Calculated properties

| Crystal | Symmetry | Functional | Cell volume per atom [Å^3/atom] | observed |
|---|---|---|---|---|
| orthorhombic LaAl2CmO6 | Imm2 | r2SCAN | 10.8 | - |
| tetragonal intermetallic Mn3CoPt12 | P4/mmm | r2SCAN | 14.8 | - |
| orthorhombic intermetallic In2Ga4Al | Cmmm | r2SCAN | 20.1 | - |
| hexagonal cesium iron fluoride (Cs3Fe2F9) | P6_3/mmc | r2SCAN+U | 18.4 | volume 18.45 Å³/atom (diffraction) |
| orthorhombic strontium aluminum silicide (Sr4Al3Si) | Pmm2 | r2SCAN | 32.1 | - |
| tetragonal Ca2Pt4Si3Sb | P-4m2 | r2SCAN | 18.7 | - |
| tetragonal CeRuAsH | P4/nmm | r2SCAN | 16.4 | - |
| monoclinic mercury molybdenum fluoride (Hg2MoF5) | C2/m | r2SCAN+U | 18.5 | - |